Simulation summary

Sc4As3S (space group No. 65) by optB88-vdW → mean density of states in a window of roughly ±0.4 eV centred on EF 0.274 states/eV per atom
Zr2Nb3Fe (space group No. 166) by DFT (PBEsol) → calculated E_gap 0.00 eV
ZrTiTe4 (space group P2/m), Cu substituting for Ti, 1 in 4 by r2SCAN+D3(BJ) → mean density of states in a window of roughly ±0.4 eV centred on EF 0.424 states/eV per atom
Mg6Ga5Al (space group No. 71) by r2SCAN meta-GGA → E_form -0.11 eV per atom
Mn3V2PtC2 (space group No. 8) by DFT (PBEsol) → bulk modulus B0 272 GPa
Hf2PdSi2 (space group No. 12), substitutional arsenic on the silicon site (next to 5 Hf, 3 Pd and 1 Si), site fraction 1/12 by r2SCAN+SOC → mean density of states in a window of roughly ±0.4 eV centred on EF 0.397 states/eV per atom
TiWPt2Si4 (space group P4/mmm), neutral Pt vacancy (next to 2 Pt, 8 Si and 4 W), 32-atom cell by r2SCAN+SOC → mean density of states in a window of roughly ±0.4 eV centred on EF 0.477 states/eV per atom
NaYIn2I6 (space group No. 146), neutral iodine vacancy (site 1 of 2), 30 atoms per supercell, pure elements as reference by HSE06 hybrid DFT (remark: doubtful: it includes the strain energy of another functional's geometry) → formation enthalpy 3.05 eV
KCaBrI2 (space group No. 11) by HISS+SOC → electron effective mass 0.65 m₀
Sr2Au4ZnGe3 (space group P-4m2), neutral Ge vacancy (5-fold site), 30-atom cell, from the pure elements by DFT (PBEsol) → formation enthalpy 1.31 eV
β1-Cu3Al by SCAN+rVV10 → mean density of states in a window of roughly ±0.4 eV centred on EF 0.264 states/eV per atom
MoTlOI4 (space group No. 5), 2D form, 2-layer slab by DFT-LDA (remark: not the ground state) → largest local spin magnetic moment μ_spin 0.623 Bohr magnetons
TiMoSSe3 (space group No. 187), substitutional antimony on the titanium site, site fraction 1/6 by SG4 (remark: doubtful: it includes the strain energy of another functional's geometry) → substitution energy 3.89 eV
(100) LiCe2O3H surface (space group No. 71), d_slab = 6.9 Å by DFT (PBEsol) → vertical distance between the film's topmost and bottommost nuclei 6.021 Å, closest atom–atom distance 1.717 Å
LaCuOTe (space group No. 129), substitutional chlorine on the tellurium site, site fraction 1/8 by DFT (PBEsol) → calculated widest DOS gap near the Fermi level EF 0.608 eV, calculated energy separation between the highest filled and lowest empty states 0.000 eV; vs lab value: undoped LaCuOTe (ZrCuSiAs type, P4/nmm): band gap 2.3 eV (direct)
A15 Nb3Ga by LAK → calculated E_gap 0.00 eV; vs lab value: band gap 0 eV (a metal, no gap)
AuCoS2 (space group No. 194) by DFT (PBEsol) → atomic volume 16.3 A^3/atom
SbSeO, substitutional tellurium on the antimony site in a sheet, site fraction 1/10 by DFT (PBEsol) → calculated widest DOS gap near the Fermi level EF 1.213 eV, calculated energy separation between the highest filled and lowest empty states 0.000 eV
(100) Sc2Cu2Sn surface (space group No. 65), d_slab = 8.3 Å by DFT (PBEsol) (remark: doubtful) → mean density of states in a window of roughly ±0.2 eV centred on EF 0.967 states/eV per atom
Sb2SeTe2 (space group P-1) by HISS+SOC → calculated E_gap 0.17 eV; vs lab value: Sb2SeTe2 (alloy, R-3m): band gap 0.38 eV (4.2 K, infrared transmission)
BaReF6 (space group No. 166) by r2SCAN+rVV10 → E_form -3.14 eV per atom
W2Mo2NbCrC6 (space group No. 8) by MS-B86bl → E_form -0.05 eV per atom
Hf3CSb (space group No. 63), substitutional boron on the carbon site, site fraction 1/6 by r2SCAN+D3(BJ)-ATM → substitution energy 0.71 eV
Ga3Al4P7 (space group No. 44) by DFT (PBEsol) → calculated widest DOS gap near the Fermi level EF 1.355 eV, calculated energy separation between the highest filled and lowest empty states 1.355 eV